- Ir5Ru4 in I4/mmm, neutral Ir vacancy (next to 6 Ir and 6 Ru), 27-atom cell: HISS average DOS within approximately ±0.4 eV of the Fermi level 0.666 states/eV per atom
- CaMg6Y in P4/mmm: WC average DOS within approximately ±0.4 eV of the Fermi level 0.759 states/eV per atom
- Al3CuPd4 in P4/mmm: HSE06 average DOS within approximately ±0.4 eV of the Fermi level 0.247 states/eV per atom
- CoCuP2Sr2 in P-6m2, neutral Sr vacancy, 24-atom cell: TM average DOS within approximately ±0.4 eV of the Fermi level 0.491 states/eV per atom, spin polarisation near the Fermi level -31.64 %, maximum spin magnetic moment on a single atom 1.412 μ_B
- Nb2Pd9Sb in P4/mmm, neutral Sb-on-Pd antisite (site 1 of 4), 24-atom cell: r²SCAN average DOS within approximately ±0.4 eV of the Fermi level 0.631 states/eV per atom
- L12 FePd3 in Pm-3m, Bi-on-Fe substitution, 1 in 8: HSE06 average DOS within approximately ±0.4 eV of the Fermi level 0.382 states/eV per atom, spin polarisation near the Fermi level -31.72 %, total spin magnetic moment of the cell 31.74 μ_B, maximum spin magnetic moment on a single atom 3.873 μ_B
- La3ScSe8Y3 in R-3m, neutral La vacancy, 30-atom cell: r²SCAN average DOS within approximately ±0.4 eV of the Fermi level 0.429 states/eV per atom
- Pd2Y3Zn in P4/mmm, Li-on-Pd substitution, 1 in 8: HSE06 average DOS within approximately ±0.4 eV of the Fermi level 0.547 states/eV per atom
- ordered Hf0.5Zr0.5Ni2 in F-43m, neutral antisite Hf on the Ni sublattice, 24-atom cell: r²SCAN average DOS within approximately ±0.4 eV of the Fermi level 0.808 states/eV per atom
- CGa2Mo2 in P63/mmc, O-on-C substitution, 25% O: LDA (remark: doubtful: the cells may differ in a second way, such as a distortion that only some of them made, so their differences needn't come from the stated change) average DOS within approximately ±0.4 eV of the Fermi level 0.482 states/eV per atom
- K4P2Pt in R-3m: PBEsol (remark: doubtful: a missing or small moment may come from starting with too little spin, or none) average DOS within approximately ±0.4 eV of the Fermi level 0.646 states/eV per atom
- Ce3Sb5Ti in P63/mcm: PBEsol average DOS within approximately ±0.4 eV of the Fermi level 2.636 states/eV per atom, spin polarisation near the Fermi level 51.07 %, maximum spin magnetic moment on a single atom 0.588 μ_B; vs experimental value: ordered moment 2.15 μB (for Ce, the greatest amplitude in two coexisting magnetic phases, at 1.5 K, by neutron diffraction, on a powder)
- AsIn7N3P3 in Cm, Zn-on-In substitution (site 3 of 7), 1 in 14: r²SCAN average DOS within approximately ±0.4 eV of the Fermi level 0.122 states/eV per atom
- ordered Zr1.5Ti0.5B in Cm: mBEEF average DOS within approximately ±0.4 eV of the Fermi level 0.759 states/eV per atom, energy relative to the composition-weighted average of Zr2B and Ti2B in their C2/m forms 38.42 meV per atom
- AlCuZr in P31m, neutral Zr vacancy, 27-atom cell: WC average DOS within approximately ±0.4 eV of the Fermi level 0.609 states/eV per atom
- NiAs-type ScTe, In-on-Sc substitution, 1 in 18: PBEsol average DOS within approximately ±0.4 eV of the Fermi level 0.753 states/eV per atom
- NaO9Sr2Ta3 in P-3m1, neutral Ta vacancy (site 1 of 2), 30-atom cell: EV93 average DOS within approximately ±0.4 eV of the Fermi level 0.408 states/eV per atom
- CoNi2Zn in I4/mmm, Ir substituting for Co, 1 in 8: N12 average DOS within approximately ±0.4 eV of the Fermi level 1.152 states/eV per atom, spin polarisation near the Fermi level -48.28 %, total spin magnetic moment of the cell 14.7 μ_B, maximum spin magnetic moment on a single atom 1.379 μ_B
- ordered Cs0.5Rb0.5CdSb in P4mm: vdW-DF-cx average DOS within approximately ±0.4 eV of the Fermi level 0.131 states/eV per atom
- ordered Ta0.5Nb0.5MoS4 in Pmm2: r²SCAN average DOS within approximately ±0.4 eV of the Fermi level 0.333 states/eV per atom
- Mo3Se5Te3Ti in P1, neutral Se self-interstitial, 24-atom cell: HISS average DOS within approximately ±0.4 eV of the Fermi level 0.228 states/eV per atom
- WTi2SiC4 in Pm, neutral W vacancy (site 2 of 2), 32-atom cell: r²SCAN average DOS within approximately ±0.4 eV of the Fermi level 0.270 states/eV per atom
- CdCu2SiTe4 in Aem2: PBEsol average DOS within approximately ±0.4 eV of the Fermi level 0.258 states/eV per atom
- CTaW in P-3m1, neutral C vacancy (next to 6 W), 48-atom cell: HSE06 average DOS within approximately ±0.4 eV of the Fermi level 0.277 states/eV per atom